[DFT-LDA] Si7C6Ge (space group R3m) (remark: doubtful: it includes the strain energy of another functional's geometry): heat of formation = -0.09 eV/atom
[DFT (PBE)] Mg2ZnO3 (space group Immm), +4.5% biaxial strain in the (001) plane: calculated E_g = 2.51 eV
[DFT (PBE)] MoW3 (space group Fm-3m), on the lattice of Nb3Mo: DOS within ~0.2 eV of E_F = 0.552 states/eV per atom
[GFN1-xTB (tight binding)] Al3PAs2 (space group Imm2) (remark: without LO-TO splitting): highest phonon wavenumber at q = 0 (without LO–TO splitting) = 404 1/cm
[PW91] CrNbSe4, sheet, -1.2% biaxial strain in its plane (remark: doubtful: the cell's symmetry or starting geometry may have kept it from a lower structure): DOS within ~0.2 eV of E_F = 0.399 states/eV per atom, spin polarization around the Fermi energy = 9.56 %, largest atomic spin magnetic moment = 2.421 μB, energy difference ΔE with respect to the unstrained lattice = 2.674 meV/atom, average in-plane stress (tensile positive) = -0.335 N/m
[DFT-LDA] Pt3Pd (space group Cmmm): DOS within ~0.2 eV of E_F = 1.809 states/eV per atom
[DFT (PBEsol)] δ′-LiAl3 (space group Pm-3m): DOS within ~0.2 eV of E_F = 0.318 states/eV per atom, Fermi velocity averaged over the Fermi surface = 11.95 10⁵ m/s
[DFT (PBEsol)] β-Ga2O3 (space group C2/m), +3% uniaxial strain along [010]: V/N = 10.7 Å³ per atom [observed: unstrained Ga2O3 (C2/m): volume 10.44 Å³/atom (273 K, diffraction)]